Simulation summary

- Cr$_{13}$Lu$_3$B$_2$ [P6/mmm]: DFT-PBE unit-cell parameter a 5.083 Å, c-axis lattice parameter 10.92 Å
- ReSSe [P$\bar{3}$m1], +1% isotropic strain within the (0001) plane: r²SCAN+D3(BJ) unit-cell parameter a 3.248 Å, c-axis lattice parameter 12.42 Å, ρ$_{calc}$ 8.703 g/cm^3, mean nearest-neighbour (NN) spacing 2.428 Å, d$_{min}$(S–first shell) 2.363 Å, d$_{max}$ from S to its first coordination shell 2.363 Å
- L12 PdFe$_3$, under 3 GPa pressure: DFT-PBE unit-cell parameter a 3.708 Å, ρ$_{calc}$ 8.924 g/cm^3, mean nearest-neighbour (NN) spacing 2.622 Å, average Pd-site bond length (12 nearest neighbors) 2.622 Å; vs experiment: PdFe3 (Pm-3m) at ambient pressure: a = 3.818 Å (diffraction)
- B$_2$AlSb$_3$ [Imm2]: DFT-PBEsol unit-cell parameter a 3.875 Å, cell parameter along the b axis 11.77 Å, c-axis lattice parameter 5.610 Å, ρ$_{calc}$ 5.373 g/cm^3, mean nearest-neighbour (NN) spacing 2.337 Å